monoclinic W5Al [C2/m]; r2SCAN; mean bond length between the W site and its 14 nearest neighbours 2.912 angstrom
orthorhombic IrAsTe [Pca21]; HSE06; ΔH_f -0.66 eV atom⁻¹
rhombohedral ordered Mg0.5Zn0.5Ti2Ag [R-3m]; r2SCAN; compression modulus 103 GPa
tetragonal BaAg2CuF8 [I-4]; LDA (remark: doubtful: it includes the strain energy of another functional's geometry); ΔH_f -2.09 eV atom⁻¹
tetragonal CaLaMn4Ge4 [P4/mmm]; PBEsol; elastic constant C13 73.64 GPa; elastic constant C33 139.5 GPa; elastic constant C44 72.37 GPa; highest spin moment of any atom 2.093 Bohr magnetons; Poisson's ratio (Voigt–Reuss–Hill average) 0.262; polycrystalline longitudinal sound velocity 5.141 km s⁻¹
monoclinic Y4N2STe2 [C2/m]; PET-MAD-S 1.6 (machine-learned potential) (remark: without LO-TO splitting); highest optical phonon frequency at Γ 635 cm^-1
cubic Mn3Sn [Fm-3m]; rVV10 (remark: not the ground state; doubtful); cell volume per atom 13.9 Å³ per atom; vs experiment: Mn3Sn (P63/mmc): volume = 15.77 Å³/atom (diffraction)
LiSr2AgP2 [Amm2]; MS2 (remark: doubtful: it includes the strain energy of another functional's geometry); relative energy E_rel (reference: P-6m2 ordering) -1.508 meV/atom
rhombohedral Y3C2 [R-3m], ε_biax = -1.6% in the (11-20) plane; r2SCAN; density of states N(E) averaged over approximately E_F ± 0.2 eV 0.285 states/eV per atom
tetragonal NbNi2Si2 [I4/mmm]; WC; density of states N(E) averaged over approximately E_F ± 0.2 eV 0.606 states/eV per atom
monoclinic C4H10N2O4 [P21/c]; HSE06+D3(BJ); ΔH_f -0.65 eV atom⁻¹; vs experiment: formation enthalpy = -528.4 kJ/mol for C2H5NO2 (298.15 K, Active Thermochemical Tables evaluation)
triclinic C18H12Br4 [P-1], ε_biax = +2.4% in the (001) plane; rVV10 (remark: doubtful); effective mass of electrons 0.78 mₑ
triclinic C7H5Br2NO2 [P-1], pressure: 2 GPa; PBEsol+D3 (remark: doubtful); effective mass of electrons 5.49 mₑ
tetragonal SrInAlSe4 [P4/nbm]; MACE-MPA-0 (machine-learned potential); cell volume per atom 29.8 Å³ per atom
monoclinic C3H9ClGe [P21/m], pressure: 4 GPa; HSE06+D3; calculated energy band gap 6.85 eV
rhombohedral Ti7Ni6 [R-3m]; PET-OMat-S (machine-learned potential); elastic constant C44 49.80 GPa; Poisson's ratio (Voigt–Reuss–Hill average) 0.298; polycrystalline longitudinal sound velocity 6.071 km s⁻¹; shear sound speed (polycrystalline) 3.256 km s⁻¹; elastic-constant Debye temperature T_D 452.5 K
orthorhombic ordered BaHf0.75Ti0.25O3 [Amm2]; r2SCAN; cell length a 16.41 angstrom; b 5.862 angstrom; lattice parameter c 5.876 angstrom; ρ 7.781 g/cm³; average nearest-neighbor distance 2.190 angstrom
Re2IrNi3Ga2 [P-4m2]; r2SCAN; density of states N(E) averaged over approximately E_F ± 0.2 eV 0.912 states/eV per atom
YOCl [R-3m]; DD-r2SCANH; calculated E_g (direct) 7.647 eV
monoclinic Li7Al3 [C2/m]; r2SCAN (remark: doubtful); density of states N(E) averaged over approximately E_F ± 0.2 eV 0.256 states/eV per atom
monoclinic Ba2BiTaO6 [C2/m], +0.75% axial strain in the [001] direction; HSE06; calculated E_g (direct) 3.534 eV; median optical excitation energy 8.536 eV; strain-induced change in total energy 0.400 meV/atom; tension-positive uniaxial stress 1.305 GPa; vs experiment: Ba2BiTaO6 (R-3): band gap = 3.2 eV (film, 40 nm, optical absorption)
Na2I3BrF2 [I4mm]; r2SCAN+D3(BJ); calculated E_g (direct) 1.209 eV
tetragonal MoCo2Ti [I4/mmm], pressure: 10 GPa; r2SCAN; cell length a 3.743 angstrom; lattice parameter c 6.970 angstrom; ρ 8.898 g/cm³; average nearest-neighbor distance 2.557 angstrom; smallest first-neighbour distance of cobalt 2.557 angstrom; longest Co–X distance (X = first-shell neighbor) 2.647 angstrom
orthorhombic NiSiS [Pca21]; r2SCAN; directionally averaged hole effective mass (harmonic mean) 0.411 mₑ